At the LAK level, Rb<sub>8</sub>SnGeS<sub>8</sub> (space group F-43m, no. 216) (remark: doubtful: it includes the strain energy of another functional's geometry) shows a formation energy of -1.19 eV per atom.
According to r2SCAN, a neutral Ru-on-Al antisite in YRu3AlSi (space group P-6m2) (36-atom cell, from the pure elements) has a formation energy of 2.21 eV.
As measured, bulk MgWO4 (wolframite, monoclinic, P2/c) has a band gap of 4.06 eV. According to HSE06@PBE, the monoclinic MgWO<sub>4</sub>(001) surface (7.4 Å film) has a theoretical smallest direct gap of 4.720 eV.
At the PET-OMAD-S (machine-learned potential) level, the Ba<sub>2</sub>LaNbO<sub>6</sub>(010) surface (space group C2/m, no. 12) (9.1 Å film) shows a surface energy of 0.95 J/m².
According to PBEsol, the FeB<sub>4</sub>(010) surface (space group Pnnm, no. 58) (5.3 Å film) has a spin polarisation near the Fermi level of -28.31 %.
According to r2SCAN, ScGaYAlN<sub>4</sub> (space group Pm, no. 6) has a volume of 13.3 Å³ per atom.
At the HSE06 level, a (11-20) thin film of ScBC (about 7 Å thick, with Y for the outermost Sc) (remark: doubtful: this k-mesh is coarse for a metal) shows a work function of 2.52 eV.
According to PBE, ordered Zr<sub>0.5</sub>Ti<sub>0.5</sub>Si (space group Pmn2<sub>1</sub>, no. 31) has a density of states within about 0.2 eV of the Fermi level of 0.309 states/eV per atom.
According to optB88-vdW, the ordered PtGe<sub>0.5</sub>Si<sub>0.5</sub>(100) surface (space group Pmn2<sub>1</sub>, no. 31) (5.5 Å film) (remark: doubtful: it includes the strain energy of another functional's geometry) has a surface energy of 1.40 J/m².
At the r2SCAN level, a neutral In-site vacancy in Ag<sub>3</sub>In (space group P-3m1, no. 164) (36-atom cell) shows a mean outward shift of the defect site's first shell of neighbours of -0.057 Å and a largest shift of a host atom of 0.101 Å.
At the PBE+SOC level, the Li<sub>5</sub>Sn<sub>2</sub>(0001) surface (space group R-3m, no. 166) (6.6 Å film) (remark: doubtful: it includes the strain energy of another functional's geometry) shows a surface energy of 0.66 J/m².
As measured, bulk AgGaSe2 (I-42d) has a band gap of 1.83 eV. According to PBE, the chalcopyrite AgGaSe<sub>2</sub>(110) surface (4.2 Å film) has a theoretical smallest direct gap of 2.430 eV.